We ran MS1 on cubic Cu2As (Fm-3m) and found that its volume is 14.8 Å³ per atom. In the lab, Cu2As (P4/nmm) shows a volume of 14.21 Å³/atom (diffraction).
We ran r2SCAN+rVV10 on tetragonal Al7NP6 (I-4m2) and found that its ΔH_f is -0.74 eV atom⁻¹.
We ran GGA-PBEsol on cubic Zn6HfO8 (Fm-3m) (remark: without LO-TO splitting) and found that its ω_max(Γ) is 631 cm⁻¹.
We ran r²SCAN on trigonal MgCd2SSe2 (P3m1) and found that its harmonic average of the effective mass of holes over crystal directions is 0.581 mₑ.
We ran r²SCAN on B6Sb5P (P31m) and found that its lowest ω_opt(Γ) (< 0 if imaginary) is 103.5 cm⁻¹.
We ran GGA-PBEsol on MgF2 (Pa-3) (at 2 GPa) (remark: without LO-TO splitting) and found that its ω_max(Γ) is 470 cm⁻¹. In the lab, MgF2 (rutile, P42/mnm) at ambient pressure shows a highest zone-centre phonon of 511.2 cm⁻¹ (single crystal, 300 K, Raman spectroscopy).
When BaZnCO3F2 (P63/m) is calculated with r²SCAN, the ΔH_f is -2.59 eV atom⁻¹.
When tetragonal Ti2Ag2NiCuZn2 (P-4m2) is calculated with DFT-LDA (remark: doubtful: it includes the strain energy of another functional's geometry), the ΔH_f is -0.10 eV atom⁻¹.
We ran HSE on trigonal ScAl3N4 (P3m1) (-1% (0001) biaxial strain) and found that its theoretical smallest direct gap is 4.180 eV.
When RuIrGe2 (Pmc21) is calculated with GGA-PBEsol (remark: without LO-TO splitting), the ω_max(Γ) is 283 cm⁻¹.
When trigonal MgPd3Au2 (P-3m1) (fixed MgPd3Cu2 cell) is calculated with WC, the mean density of states in a window of roughly ±0.2 eV centred on E_F is 0.202 states/eV per atom.
When orthorhombic SnSi3 (Pmmn) (uniaxially strained by -3% along [010]) is calculated with r²SCAN, the volume is 23.0 Å³ per atom.
We ran GGA-PBEsol on Mg3ZnSe2Te2 (R3m) and found that its Debye temperature (elastic) is 218.2 K.
When cubic In4BiN3 (P-43m) is calculated with PET-OMAD-S (machine-learned potential), the volume is 19.9 Å³ per atom.
When orthorhombic LuGa2N3 (Imm2) (fixed LuAl2N3 cell) is calculated with DD-PBE0, the theoretical electronic band gap is 3.22 eV.
When theta-Al2O3 is calculated with r²SCAN, the volume is 9.4 Å³ per atom. As measured, it has a volume of 9.37 Å³/atom (diffraction).